DFT (r2SCAN) run on LiHgVO4 in I212121 finished: magnetization M = 0.00 μB/atom
a study of an altermagnet's splitting in HSE06 (with r²SCAN+U's k-mesh correction) run on tetragonal Ge2O6V in P42/mnm (remark: from a coarse k-mesh) finished: HSE06 mean altermagnetic band splitting = 0.034 eV
r²SCAN+rVV10 run on yellow thallous iodide finished: average volume per atom = 38.2 Å3/atom [observed: volume = 38.86 Å³/atom (diffraction)]
DFT (r2SCAN) run on EuTiF6 in Fm-3m finished: magnetization M = 0.88 μB/atom